## vulcanite cupric telluride (Pmmn)
rev-vdW-DF2 results
mean atomic volume: 22.7 Å3/atom
experiment: volume = 21.37 Å³/atom (diffraction)

## ScZrRu2 (Fm-3m)
DFT (r2SCAN) results
mean atomic volume: 16.8 Å3/atom